BPS₄ [No. 82], (100) slab, 10.6 Å film | PW91 | computed electronic band gap 2.2 eV [observed: bulk BPS4 (alloy, Ibam): band gap = 3.3 eV (UV-vis-NIR spectroscopy)]
InGaN₂ [No. 156], (112̄0) slab, 10.1 Å film | HSE06@PBE | computed electronic band gap 1.7 eV [observed: In0.5Ga0.5N (alloy, wurtzite, P63mc): band gap = 1.75 eV (film, 295 K, optical absorption)]
BiSbSe₃ [No. 160], 2D form, 1 layer | r2SCAN+D4 | computed electronic band gap 1.0 eV
TlGaTe₂ [No. 140], (100) slab, 4.2 Å film | GGA-PBEsol | computed electronic band gap 0.8 eV [observed: bulk TlGaTe2 (I4/mcm): band gap = 0.84 eV (thermal gap from electrical transport)]
YTaGa₆ [No. 107] | GGA-PBE | computed electronic band gap 0.0 eV
Be3ZnS2Se2 [R3m], (11-20) surface, 5.4 Å film | HSE06 | computed electronic band gap 2.9 eV
MoO₃-II [No. 11], 2D form, 2 layers | HSE06@PBE | computed electronic band gap 3.3 eV [observed: bulk MoO3 (Pnma): band gap = 2.9 eV]
MgZnO₂ [No. 123], (110) slab, 6.4 Å film | PBE+D3 | computed electronic band gap 1.2 eV [observed: Mg0.5Zn0.5O (alloy): band gap = 4.5 eV (film)]